Computed values

Task: estimate the PBE+D3(BJ) result for Cl substituting for S (next to 3 W) in WTaS4 (P-6m2) (1 in 16).
Answer: density of states within about 0.4 eV of the Fermi level 0.378 states/eV per atom

Task: estimate the PBE0 result for a substitutional zinc impurity at the sodium site (next to 6 Li, 1 Se and 3 Te) in Na₂Li₂TeSe (R3m) (12.5% Zn-doped) (remark: doubtful).
Answer: net spin moment of the cell 0.000 μB and largest spin moment on one atom 0.000 μB

Task: estimate the DFT-r2SCAN result for the indium gallium arsenide InGaAs₂ (P3m1).
Answer: lattice constant a 4.151 Å and lattice constant c 6.864 Å

Q: What does DFT-PBE give for ZnTe (F-43m)?
A: The volume is 29.5 Å³/atom.
Measurements on it find a volume of 28.08 Å³/atom (diffraction).

Task: estimate the DFT-r2SCAN result for the (100) surface of zirconium tantalum carbide Zr₃Ta₂C₅ (R3̄m) (11.2 Å thin film).
Answer: work function 4.67 eV

Q: What does DFT-PBE give for MgZnSi₂O₆ (R3)?
A: The volume is 9.2 Å³/atom.

Q: What does DFT-PBE give for CdZn₅Te₃Se₃ (Cm)?
A: The hole mass (harmonic mean over directions) is 0.241 m_e.

Task: estimate the DFT-PBEsol result for a substitutional platinum impurity at the cobalt site in Nb-Co compound NbCo₂ (Fd3̄m) (substitution level 1/16).
Answer: lattice constant a 6.684 Å, mean distance from the doped site to its 6 nearest neighbours 2.442 Å and change in volume per atom 2.154 %

Q: What does DFT-r2SCAN give for a neutral aluminum monovacancy (next to 3 As and 1 P) in Al₃PAs₂ (P3m1) (24-atom supercell, referenced to the pure elements) (remark: doubtful: it includes the strain energy of another functional's geometry)?
A: The defect formation energy is 4.62 eV.

Task: estimate the DFT-r2SCAN result for the Na-Bi compound Na₃Bi (Fm3̄m).
Answer: calculated widest gap near the Fermi level 0.235 eV and calculated gap between filled and empty levels 0.235 eV
As measured, Na3Bi (monolayer (single triple layer), (001) oriented, P63/mmc) has a band gap of 0.44 eV (monolayer, film, 5 K, scanning tunnelling spectroscopy).

Q: What does DFT-PBEsol give for a neutral tantalum monovacancy in tantalum niobium carbide TaNbC₂ (P3̄m1) (32-atom supercell)?
A: The mean outward shift of the defect site's first shell of neighbours is 0.075 Å and the largest shift of a host atom is 0.161 Å.

Task: estimate the DFT-r2SCAN result for a sheet of Sn2Ge2TeSe3 (remark: doubtful).
Answer: electron affinity 3.21 eV